[r²SCAN] Sr3Co2N3 (I4/mmm): mean atomic volume = 18.0 Å^3/atom
[r²SCAN] ZrGeTe (Pnma): mean atomic volume = 22.0 Å^3/atom [experimental value: ZrGeTe (P4/nmm): volume = 21.42 Å³/atom (diffraction)]
[r2SCANh] Na2GeOSe2 (Cmc2_1): mean atomic volume = 22.9 Å^3/atom
[r²SCAN] In2GaAlO6 (P-6m2): mean atomic volume = 11.2 Å^3/atom
[r²SCAN] NaAg3O4 (C2/m): mean atomic volume = 13.5 Å^3/atom
[r²SCAN] Pd5SbP (P4/mmm): mean atomic volume = 15.8 Å^3/atom
[HSE] Zn2P2S6 (C2/m): mean atomic volume = 22.5 Å^3/atom
[r2SCAN+rVV10] Rb3VO4 (I-42m): mean atomic volume = 20.5 Å^3/atom
[r²SCAN] LiLuMo2O8 (I-4): mean atomic volume = 11.8 Å^3/atom
[GGA-PBE] Zr2TiAl4Si3 (Cmmm): mean atomic volume = 16.7 Å^3/atom
[r2SCAN+rVV10] Eu3SnO (Pm-3m): mean atomic volume = 24.6 Å^3/atom
[r2SCAN+rVV10] monoclinic Sr2ScSbO6: mean atomic volume = 12.9 Å^3/atom
[rev-vdW-DF2] Cs3ScBr6 (R-3): mean atomic volume = 40.7 Å^3/atom
[GGA-PBE] SrSmCuSe3 (Cmcm): mean atomic volume = 25.6 Å^3/atom
[r²SCAN] ScPdCuSi2 (I-4m2): mean atomic volume = 15.3 Å^3/atom
[HSE06+D3] SiF4 (I-43m): mean atomic volume = 15.9 Å^3/atom [experimental value: volume = 15.83 Å³/atom (diffraction)]
[r²SCAN] KBaAg4 (P6/mmm): mean atomic volume = 29.6 Å^3/atom
[r2SCAN+rVV10] Cs2Tl3I5Br2 (P4/mmm): mean atomic volume = 44.8 Å^3/atom
[r2SCAN+U] Li4CoFe3O8 (Pm): mean atomic volume = 10.9 Å^3/atom
[r2SCAN+U] Ni2MoO5 (I41/amd): mean atomic volume = 12.7 Å^3/atom
[r²SCAN] InGaCm2O6 (P2_1/c): mean atomic volume = 12.5 Å^3/atom
[r2SCAN+D4] P2BrCl7 (Cm): mean atomic volume = 30.4 Å^3/atom
[r2SCAN+rVV10] NiIn2S4 (P-3m1): mean atomic volume = 22.3 Å^3/atom
[r2SCAN+U] Rb5Co2F12 (P-1): mean atomic volume = 18.0 Å^3/atom